Computed values

With r2SCAN+SOC, we obtain for the (110) face of MgPdAuZn (space group F$\bar{4}$3m) (film thickness 8.8 Å) a DOS near E$_{F}$ (about ±0.2 eV) of 0.348 states/eV per atom.

Calculations on Ru4Pt3 (space group I4/mmm) with PET-MAD-S 1.6 (machine-learned potential) yield a G$_{Hill}$ of 124.5 GPa, a VRH Young's modulus of 322.9 GPa, an elastic tensor component C$_{11}$ of 495.3 GPa, an elastic tensor component C$_{12}$ of 127.3 GPa, an elastic tensor component C$_{13}$ of 185.6 GPa and an elastic tensor component C$_{33}$ of 399.3 GPa.

With r2SCAN meta-GGA, we obtain for the (110) face of WMn$_{2}$Si (space group Fm$\bar{3}$m) (film thickness 4.1 Å) a DOS near E$_{F}$ (about ±0.2 eV) of 0.426 states/eV per atom, a spin polarization near E$_{F}$ of -46.58 % and a maximum local spin moment of 2.509 Bohr magnetons.

Calculations on TlFeBr$_{3}$ (space group Pnma) with HSE06 hybrid DFT yield a total magnetic moment per atom of 0.80 Bohr magnetons per atom.

With DFT (PBEsol), we obtain for LaRuIn (space group P-62m) a lowest optical phonon frequency at Γ (imaginary shown as negative) of 49.77 cm^-1.

Calculations on neutral Se on the S site ($\mathrm{Se_{S}}$) (next to 2 Ta and 1 W) in Ta$_{3}$WS$_{6}$Se$_{2}$ (space group Imm2) (24-atom supercell, referenced to the pure elements) with rVV10 yield a ΔE$_{f}$ of 0.63 eV.

With r2SCAN+rVV10, we obtain for Co2P2O7 (space group P21/c) (remark: not the ground state) an atomic volume of 10.6 Å³/atom. In the lab, it shows a volume of 10.99 Å³/atom (173 K, diffraction).

Calculations on Cs$_{4}$H$_{3}$Br (space group Pmmm) with DFT (PBEsol) (remark: doubtful) yield an electron effective mass m* of 0.61 m_e.